DFT results

PBE0@PBE run on hafnium oxysulfide (HfOS) [P213], (0 0 1) surface, 5.6-Å-thick slab finished: calculated band-gap energy = 4.5 eV
HSE06 run on aluminum tantalum niobium oxide (Al2TaNbO8) [Cm] finished: calculated band-gap energy = 5.2 eV
r2SCAN run on zinc cadmium rhodium oxide (ZnCdRh4O8) [F-43m] finished: calculated band-gap energy = 1.2 eV
rev-vdW-DF2 run on Se2S [C2] finished: calculated band-gap energy = 0.9 eV
HSE06@PBE run on ZrSSe [C2/m], sheet, 2 layers finished: calculated band-gap energy = 1.5 eV; vs experiment: ZrSSe (P-3m1): band gap = 1.46 eV (single crystal, n-type, approximate)
HSE06 run on rock-salt PbSe [Fm-3m] finished: calculated band-gap energy = 0.6 eV; vs experiment: band gap = 0.27 eV (cubic, 300 K)
HSE06@PBE run on tungstenite (tungsten(IV) sulfide) [P63/mmc], free-standing 2D crystal, 1 monolayer finished: calculated band-gap energy = 2.4 eV; vs experiment: WS2 (monolayer, P63/mmc): band gap = 2.41 eV (monolayer, 20 K, reflectance contrast spectroscopy)
r2SCAN run on In2CN [R-3m] finished: calculated band-gap energy = 0.0 eV